First-principles data

Yb2O2Te [P-3m1] (at 3 GPa) was studied in PBEsol (remark: 4f levels left out), where its theoretical smallest direct gap equals 0.336 eV. Within HSE03, intermetallic TiMnIrRu [P42/mmc, tetragonal] is found to have a magnetic moment of 1.03 μB/atom. the gold silicide Au6Si [R-3m, rhombohedral] was studied in r2SCAN, where its volume equals 17.4 Å³/atom. Within HSE03, the iron tungsten phosphide FeWP2 [P63/mmc, hexagonal] (remark: doubtful: the average over energy may be far from the value at the Fermi level itself, and can even change the other way) is found to have a density of states within about 0.4 eV of the Fermi level of 0.369 states/eV per atom. Within CHGNet 0.3.0 (machine-learned potential), InHfTi2N4 [P2/m] (+2.25% shear strain between [001] and [010]) is found to have an energy relative to the unstrained cell of 0.575 meV/atom and a shear stress of 0.785 GPa. Ti2Rh2ZnCu [C2/m] was studied in LDA, where its density of states within about 0.2 eV of the Fermi level equals 0.666 states/eV per atom. ordered RhAl0.625Ga0.375 [R3, rhombohedral] was studied in PET-OMAD-S+D3(BJ) (machine-learned potential), where its bulk modulus equals 198 GPa. In experiments on CdCu2SiS4 (Pmn21), the volume is 19.24 Å³/atom (diffraction). Within PBEsol, CdCu2SiS4 [I-42m, tetragonal] is found to have a volume of 18.8 Å³/atom. Within LDA+SOC, intermetallic U2Hf [P6/mmm, hexagonal] is found to have a formation energy of 0.06 eV/atom. Pt4VSe8Te2 [P3m1, trigonal] was studied in LDA, where its density of states within about 0.4 eV of the Fermi level equals 0.445 states/eV per atom, its spin polarisation near the Fermi level equals 33.82 % and its largest spin moment on one atom equals 1.434 μB. Ir5Ni [Amm2] (at 2 GPa) was studied in r2SCAN, where its longest distance from Ir to its first shell of neighbours equals 2.771 Å and its change in volume equals -0.575 %. the strontium tin selenide SrSn2Se3 [Immm, orthorhombic] (+2.4% uniaxial strain along [010], other dimensions held) was studied in HSE06, where its mean distance to the nearest neighbour equals 3.046 Å, its shortest distance from Se to its first shell of neighbours equals 3.028 Å and its longest distance from Se to its first shell of neighbours equals 3.125 Å. When TiNi (P21/m) at ambient pressure is measured, the volume is 13.70 Å³/atom (diffraction). Within TPSS, CsCl-type TiNi (at 16 GPa) is found to have a volume of 12.2 Å³/atom. Within PET-OMat-S (machine-learned potential), Ta7W5 [Cmmm] is found to have a formation energy of -0.06 eV/atom. the lithium scandium palladium germanide LiScPdGe [P4/nmm, tetragonal] was studied in PBEsol+DMFT, where its theoretical band gap equals 0.00 eV. ordered Mo0.5W0.5SiC2 [P3m1, trigonal] was studied in r2SCAN, where its density equals 6.930 g/cm³, its mean distance to the nearest neighbour equals 1.923 Å, its lattice constant a equals 3.098 Å, its lattice constant c equals 11.07 Å and its mean distance from the Mo site to its 4 nearest neighbours equals 2.045 Å.